| compound | symmetry | case | expt. | functional | remark | result |
|---|---|---|---|---|---|---|
| MnTl2SiSe4 | I-42m, tetragonal | - | - | SevenNet-l3i5 (machine-learned potential) | - | formation energy per atom -0.47 eV/atom |
| Ni7LuO12 | Im-3, cubic | - | - | N12 | doubtful | cell volume per atom 8.9 Å³ per atom |
| Pb2GeF8 | C2/m, monoclinic | - | - | PET-MAD-S 1.6 (machine-learned potential) | without LO-TO splitting | highest Γ-point phonon frequency 641 cm-1 |
| InCu7 | Fm-3m, cubic | - | - | PET-OMat-S (machine-learned potential) | without LO-TO splitting | highest Γ-point phonon frequency 251 cm-1 |
| trizinc diantimonide (Zn3Sb2) | C2/m, monoclinic | -2.4% biaxial strain in the (010) plane | - | LDA | - | cell volume per atom 22.5 Å³ per atom |
| FeB-type zirconium monogermanide | - | at 2 GPa | ZrGe (Pnma) at ambient pressure: band gap = 0 eV (metallic, no gap) | OFR2 | - | theoretical energy band gap 0.00 eV |
| Pt4Cr | P-1, triclinic | - | - | PET-OMat-S (machine-learned potential) | - | formation energy per atom -0.17 eV/atom |
| KRhSe2 | R-3m | -2% uniaxial strain along [0001] | - | HSE06 | - | cell volume per atom 22.5 Å³ per atom |
| Ca2IrPtO6 | P-3m1 | - | - | MS-PBEl | doubtful: it includes the strain energy of another functional's geometry | formation energy per atom -1.28 eV/atom |
| W3VS4Te4 | P3m1, trigonal | - | - | r²SCAN+rVV10 | - | cell volume per atom 21.5 Å³ per atom |
| Bi2LaLi2Na | P-3m1, trigonal | - | - | optB88-vdW | - | Voigt–Reuss–Hill shear modulus 28.11 GPa; modulus of elasticity (Hill average) 66.61 GPa; C11 77.99 GPa; C12 14.59 GPa; C13 17.37 GPa |
| LaPb3Se4 | Cmmm, orthorhombic | - | - | HSE06 | doubtful: it includes the strain energy of another functional's geometry | formation energy per atom -0.98 eV/atom |
| diamond-cubic Ge | Fd-3m | - | volume = 22.64 Å³/atom (298 K, diffraction) | PBEsol+SOC | - | cell volume per atom 23.2 Å³ per atom |
| C8H9IN2O3 | P-1, triclinic | - | - | LDA | doubtful | CBM effective mass 3.60 mₑ |
| Zn2MgPbTe4 | P3m1, trigonal | - | - | PBEsol | - | R at 589 nm 30.66 %; refractive index at 589 nm 3.450; extinction coefficient at 589 nm 0.313; refractive index at 193 nm 1.246; extinction coefficient at 193 nm 2.147 |
| Sn3Y | Cmcm, orthorhombic | at 2 GPa | - | r²SCAN+SOC | - | cell volume per atom 25.9 Å³ per atom |
| Cs2KSnOF5 | I4mm | -2.4% uniaxial strain along [110] | - | HSE06 | - | theoretical energy band gap 4.75 eV |
| Ga3InSb3As | R3m, rhombohedral | -3% uniaxial strain along [11-20], other dimensions held | - | PET-OMat-S (machine-learned potential) | - | energy relative to the unstrained structure 7.738 meV per atom; σ_uniaxial (tensile > 0) -2.814 GPa |
| Li2RhGa | F-43m | +2.4% biaxial strain in the (001) plane | unstrained Li2RhGa (F-43m): volume = 13.72 Å³/atom (diffraction) | N12 | - | cell volume per atom 13.2 Å³ per atom |
| Zn4InAlO7 | P63/mmc | -1.6% uniaxial strain along [1-100] | unstrained Zn4InAlO7 ((1,4)-type, P63/mmc): a = 3.277, c = 32.72 Å | r²SCAN | - | cell parameter a 3.217 angstrom; unit-cell edge length c 32.94 angstrom; mass per unit volume 5.730 g cm⁻³; average nearest-neighbor distance ⟨dNN⟩ 1.952 angstrom; d_min(Zn–first shell) 1.961 angstrom; longest Zn–neighbour distance in the first coordination sphere 1.984 angstrom |
| cubic perovskite potassium cadmium fluoride | - | on the lattice of RbCdF3 | - | DD-r²SCANH | - | theoretical direct band gap 9.922 eV; median of the optical transition energies 19.55 eV |
| Pd4SrO8 | R-3m, rhombohedral | - | - | WC | doubtful: the cells may be in different spin or electronic states, so their differences needn't come from the stated change | DOS within ~0.4 eV of EF 0.795 states/eV per atom |
| Al6Ag2NiMo | Amm2, orthorhombic | -1% uniaxial strain along [100] | - | r²SCAN | - | theoretical energy band gap 0.00 eV |
| AuV | P4/mmm, tetragonal | - | - | PBEsol | not the ground state; doubtful | lowest ω_opt(Γ) (< 0 if imaginary) 161.1 cm-1 |